Computed values

IrNiGe2 (Pmc21) | RPBE | mean density of states in a window of roughly ±0.2 eV centred on EF 0.298 states/eV per atom
lithium bismuthate (R3̄c, no. 167) | HSE06@PBE | calculated Eg 1.52 eV; vs observed: LiBiO3 (Pccn): optical gap 1.63 eV (diffuse reflectance)
TiCrCN (Cm, no. 8) | r2SCAN+rVV10 (remark: doubtful: it includes the strain energy of another functional's geometry) | E_f -0.98 eV per atom
SnBaO₂S (P4/mmm, no. 123) | LDA | mean atomic volume 17.5 Å³ per atom
NbW2Mo (Cmm2), -3% biaxial strain in the (010) plane | PBEsol | longest center-to-vertex distance in the W coordination polyhedron 3.209 angstrom | perpendicular strain ε⊥ along the (010) normal 2.778 %
W2S3Se (P3m1), +3% uniaxial strain along [11-20] | PET-OMAD-S+D3(BJ) (machine-learned potential) | mean atomic volume 17.4 Å³ per atom
corundum-type gallium sesquioxide | r²SCAN | lattice parameter a 4.998 angstrom | unit-cell parameter c 13.47 angstrom | calculated density 6.407 g/cm3 | average nearest-neighbor distance 1.932 angstrom | minimum distance from O to its nearest neighbors 1.932 angstrom | longest center-to-vertex distance in the O coordination polyhedron 2.075 angstrom; vs observed: a = 4.982, c = 13.439 Å (corundum), density 6.44 g/cm³ (α, X-ray density)
vacancy-ordered double perovskite rubidium hexachlorostannate(IV) (Fm3̄m, no. 225) | optB88-vdW | mean atomic volume 29.0 Å³ per atom; vs observed: volume 28.94 Å³/atom (diffraction)
kesterite copper zinc tin sulphide | PBE (remark: doubtful: the gap is so narrow that the bands may be crossed or inverted) | calculated Eg 0.04 eV
Zn4HgS5 (I-4m2) | PBE0 | calculated Eg 2.92 eV
SiO2 (Ima2), +1.5% uniaxial strain along [100] | HSE06@PBE | calculated minimum direct energy gap 7.706 eV; vs observed: unstrained SiO2 (P42/mnm): optical gap 8.75 eV (single crystal, 290 K, optical absorption threshold)
Al₄Ga₄N₇Sb (Pm, no. 6) | PBEsol | ⟨dNN⟩ (N site, 4-fold coordination) 1.964 angstrom
AgCuAu2Sn2 (Cmcm) | PBE | longest center-to-vertex distance in the Sn coordination polyhedron 3.123 angstrom
Lu2TaNbO8 (C2) | PBEsol | E_f -3.28 eV per atom
aluminum orthoniobate (Cmmm, no. 65), +2% biaxial strain parallel to (001) | GW (G₀W₀@PBEsol) | calculated Eg 2.91 eV
ZnMgSi₂O₆ (C2/c, no. 15), [100]–[010] shear strain: +1.5% | r²SCAN | average nearest-neighbor distance 1.695 angstrom | minimum distance from Zn to its nearest neighbors 1.936 angstrom | longest center-to-vertex distance in the Zn coordination polyhedron 2.043 angstrom
CaF2-type cobalt disilicide | PBE | incompressibility 179 GPa; vs observed: CoSi2 (Fm-3m): bulk modulus 158 GPa (298 K, 660 Å film on Si(100), from fitted C11 and C12, Brillouin scattering)
SnSi₃O₈ (P3m1, no. 156) | SevenNet-l3i5 (machine-learned potential) | lowest zone-center optical phonon frequency (negative if imaginary) -190.2 cm^-1
InLiCs₂Cl₆ (R3̄m, no. 166) | HSE06@PBE | calculated minimum direct energy gap 4.735 eV
GeSi₇C₈ (P3m1, no. 156) | PBE | calculated Eg 1.86 eV
GaIn₂ScO₆ (R3, no. 146), under biaxial strain of +2% in the (0001) plane, other dimensions fixed | LDA | hole conductivity effective mass (directional harmonic mean) 1.688 m0 | energy difference ΔE with respect to the unstrained lattice 13.80 meV/atom | mean biaxial stress (tension positive) 9.178 GPa
cubic tripotassium antimonide | PBEsol | calculated density 2.681 g/cm3 | average nearest-neighbor distance 3.636 angstrom | lattice parameter a 8.398 angstrom | ⟨dNN⟩ (K site, 8-fold coordination) 3.636 angstrom; vs observed: density 2.59 g/cm³ (cubic, X-ray density), a = 8.493 Å (powder)
PdCoTe₄ (P2/m, no. 10), -2.4% biaxial strain parallel to (001) | PET-OMat-S (machine-learned potential) | energy difference ΔE with respect to the unstrained lattice 6.760 meV/atom | mean biaxial stress (tension positive) -1.974 GPa
BaFe2S4 (I4/m), -0.5% uniaxial strain along [001] | LDA | mean atomic volume 18.7 Å³ per atom
ZnGeCl₆, 2D form | PET-OMAD-S (machine-learned potential) (remark: without LO-TO splitting) | highest optical phonon frequency at Γ 339 cm^-1
GeSi2C3 (I-4m2) | PBE | calculated Eg 1.44 eV
Sn₂SrBaS₆ (Imm2, no. 44) | PBEsol | mean atomic volume 24.4 Å³ per atom
wurtzite ZnS (P63mc) | PBE+D3(BJ) | calculated Eg 2.07 eV; vs observed: band gap 3.91 eV (2H, 2 K, gap at Gamma)
Fe₂BaTe₃ (Cmcm, no. 63) | PBEsol | magnetization M 1.11 Bohr magnetons per atom
ruthenium monoaluminide (R3̄m, no. 166) | PET-OMat-S (machine-learned potential) | total energy with respect to the P213 structure 102.8 meV/atom
BiHgO₂ (P6₃/mmc, no. 194) | SevenNet-l3i5 (machine-learned potential) | lowest zone-center optical phonon frequency (negative if imaginary) -151.2 cm^-1
wurtzite gallium monoarsenide (P6₃mc, no. 186) | WC | mean atomic volume 23.1 Å³ per atom; vs observed: GaAs (F-43m): volume 22.59 Å³/atom (diffraction)